{"compound": "hafnium molybdenum nitride (HfMoN)", "space_group": "P3m1, no. 156", "method": "PET-OMAD-S (machine-learned potential)", "bulk modulus [GPa]": 229}
{"compound": "RhCuAl2", "space_group": "Fm-3m", "method": "DFT (PBEsol)", "bulk modulus [GPa]": 170}
{"compound": "rock-salt rubidium hydride", "expt.": "bulk modulus = 10 GPa (powder, high-pressure X-ray diffraction)", "method": "PET-OMAD-S (machine-learned potential)", "bulk modulus [GPa]": 15}
{"compound": "CdMgTe2", "space_group": "R3m", "method": "DFT (PBEsol)", "bulk modulus [GPa]": 39}
{"compound": "B3 aluminium antimonide", "system": "+1% equibiaxial strain in (001)", "expt.": "unstrained AlSb (F-43m): bulk modulus = 58.2 GPa", "method": "DFT (PBEsol)", "bulk modulus [GPa]": 52}
{"compound": "ZrPd2 intermetallic", "space_group": "I4/mmm, no. 139", "method": "DFT (PBEsol)", "bulk modulus [GPa]": 171}
{"compound": "omega-titanium", "expt.": "bulk modulus = 107 GPa (equation of state from high pressure-temperature diffraction)", "method": "PET-OMAD-S (machine-learned potential)", "bulk modulus [GPa]": 102}
{"compound": "AgAlSi", "space_group": "P4/nmm", "method": "PBE+D3(BJ)", "bulk modulus [GPa]": 86}
{"compound": "hafnium zirconium molybdenum nitride (HfZrMo2N4)", "space_group": "P4/mmm, no. 123", "method": "DFT (PBEsol)", "bulk modulus [GPa]": 310}
{"compound": "tantalum niobium carbide (TaNbC2)", "space_group": "P-6m2, no. 187", "method": "DFT (r2SCAN)", "bulk modulus [GPa]": 292}
{"compound": "indium gallium phosphide (InGaP2)", "space_group": "P4/mmm, no. 123", "method": "MACE-MPA-0 (machine-learned potential)", "bulk modulus [GPa]": 85}
{"compound": "Ta2Ag intermetallic", "space_group": "P-3m1, no. 164", "method": "PET-OMat-S (machine-learned potential)", "bulk modulus [GPa]": 160}